Calculated properties

We ran DFT-LDA on V2TaNbO8 (Pm) (spins ferromagnetic) and found that its volume is 10.6 Å³ per atom.
We ran DFT (PBE) on ScAl2Sb3 (P-6m2, hexagonal) and found that its volume is 24.4 Å³ per atom.
We ran DFT (PBE) on CaTiO3 (R3m, rhombohedral) and found that its crystallographic density D_x is 3.784 g cm⁻³, its mean nearest-neighbour distance is 1.985 Å, its lattice parameter along the a axis is 5.492 Å and its Ca-site bond length averaged over the 12 nearest neighbours is 2.780 Å. Measurements on CaTiO3 (perovskite, Pnma) find a density of 4.0439 g/cm³ (X-ray).
We ran HSE03 on BaZnPF (P4/nmm) and found that its calculated energy band gap is 1.06 eV.
When TaNbO5 (Pmc21, orthorhombic) (-1.5% (001) biaxial strain) is calculated with DFT (PBEsol), the CBM effective mass is 0.72 mₑ.
When InCl (Cmcm, orthorhombic) (+2.4% strain applied along the [010] axis) is calculated with DFT (PBEsol), the lowest zone-center optical phonon frequency (negative if imaginary) is 25.68 1/cm.
When alpha-Ta is calculated with DFT (PBE), the density of electronic states g(E) within roughly 0.2 eV on either side of the Fermi level is 1.353 states/eV per atom, the avg. Fermi velocity v_F is 5.865 10⁵ m/s, the G_H is 66.75 GPa, the Hill-averaged Young's modulus is 179.8 GPa, the c11 is 264.6 GPa and the c12 is 161.0 GPa. When it is measured, the shear modulus is 68.9 GPa, the Young's modulus is 185 GPa (annealed), the C11 is 260.9 GPa (single crystal, 298 K) and the C12 is 161 GPa (bcc, single crystal, 298 K).
When anatase-type SnO2 (-4.5% (100) biaxial strain) is calculated with HSE06@PBE, the calculated energy band gap is 3.84 eV. In experiments on unstrained SnO2 (P42/mnm), the band gap is 3.47 eV (298 K).
We ran GLLB-SC on 1:2 ordered perovskite Ba3MgNb2O9 (under 7.5 GPa) and found that its hole conductivity effective mass (directional harmonic mean) is 1.340 mₑ.
When Bi2TiAlO6 (P4/mmm) is calculated with PBE+U, the volume is 11.9 Å³ per atom.
We ran DFT (PBEsol) on perovskite BaSnO3 (initialized in the P4mm phase) and found that its crystallographic density D_x is 7.153 g cm⁻³, its mean nearest-neighbour distance is 2.237 Å, its lattice parameter along the a axis is 4.133 Å and its closest interatomic contact involving tin is 2.066 Å. In experiments on it, the density is 7.23 g/cm³ (cubic perovskite, calculated from measured lattice constant) and a = 4.115 Å (cubic perovskite).
When SiO2 (P6222) is calculated with DFT (PBE) (remark: doubtful), the hole conductivity effective mass (directional harmonic mean) is 2.841 mₑ.
We ran r2SCAN meta-GGA on a sheet of GeSe (remark: doubtful: it relaxed to a cell whose proportions differ from the given one's by over 8%) and found that its conduction band minimum below the vacuum level is 3.33 eV.
We ran r2SCAN meta-GGA on GeSi2 (Imma, orthorhombic) (remark: doubtful) and found that its CBM effective mass is 0.33 mₑ.
We ran PET-OMat-S (machine-learned potential) on YNi2Si2 (I4/mmm, tetragonal) (+2% strain applied along the [001] axis) and found that its volume is 15.0 Å³ per atom. In the lab, unstrained YNi2Si2 (I4/mmm) shows a volume of 14.97 Å³/atom (diffraction).
We ran LAK on Sn2HfTiO6 (Amm2, orthorhombic) (uniaxial [001] strain of +2.4%, laterally clamped) and found that its hole conductivity effective mass (directional harmonic mean) is 0.549 mₑ.